First-principles data

r2SCAN+U run on CoO2Rb (space group C2/c, No. 15) finished: G = 22 GPa, E = 56 GPa
r2SCAN+U run on MnO3Sc (space group Cc, No. 9) finished: magnetization M = 0.80 μB/atom
r2SCAN run on vanadium dodecaberyllide (space group I4/mmm, No. 139) finished: maximum local magnetic moment = 0.81 Bohr magnetons, μ0M = 0.00 T, absolute DOS spin polarization at EF = 0.00 %, energy change from FM to the most stable non-FM ordering = -18 meV per magnetic atom
r2SCAN+DMFT at 600 K run on orthorhombic O3SrTc, double counting: following, bands: r2scan, kelvin: 600 finished: magnetic-ion share of the DMFT DOS at the gap edge where that share is smaller (0 if gapless or if a wide band sets the gap) = 70 %
r2SCAN run on CaGaNb6 (space group Pm-3, No. 200) finished: ρ_calc = 7.46 g/cc, E_compound − E_competing phases = 448 meV atom⁻¹, cohesive energy of the solid = 5.14 eV per atom, N(EF) = 1.30 per eV per atom
r2SCAN run on MgS4ScTi (space group Pm, No. 6) finished: B0 = 79 GPa
r2SCAN run on MoN4Ti3(310) slab (space group Pm-3m, No. 221) finished: surface energy γ = 1.70 J/m^2
r2SCAN+rVV10 run on Sb2B3N3TeBr (space group P321) finished: magnetization M = 0.00 μB/atom
r2SCAN run on In2O5W2 (space group C2/m, No. 12) finished: ρ_calc = 8.46 g/cc, E_compound − E_competing phases = 95 meV atom⁻¹, cohesive energy of the solid = 5.54 eV per atom, N(EF) = 0.16 per eV per atom
r2SCAN run on Ag3Ge3P6Sn2 (space group I-43m, No. 217) finished: volume = 20.9 Å3/atom; vs observed: volume 20.26 Å³/atom (diffraction)
r2SCAN+rVV10 run on Ga2TeSe2 (space group Cc) finished: volume = 26.7 Å3/atom; vs observed: Ga2TeSe2 (I41md): volume 28.26 Å³/atom (diffraction)
r2SCAN run on Ti4MoNi3 (space group Cmcm) (remark: the magnetic order is undecided) finished: maximum local magnetic moment = 0.39 Bohr magnetons, μ0M = 0.05 T, absolute DOS spin polarization at EF = 0.00 %, energy change from FM to the most stable non-FM ordering = 0.0 meV per magnetic atom
r2SCAN+U run on FeNa2O3 (space group Cc, No. 9) finished: B0 = 65 GPa
r2SCAN+rVV10 run on SbB2CO6 (space group P21/c) finished: volume = 15.7 Å3/atom
r2SCAN+rVV10 run on AsNOTh2(01-11) slab (space group P3m1, No. 156) (remark: may be polar) finished: surface energy γ = 1.05 J/m^2
r2SCAN+U run on Co3CuO4 (space group P2_1/m, No. 11) finished: formation energy from the elements = -1.10 eV per atom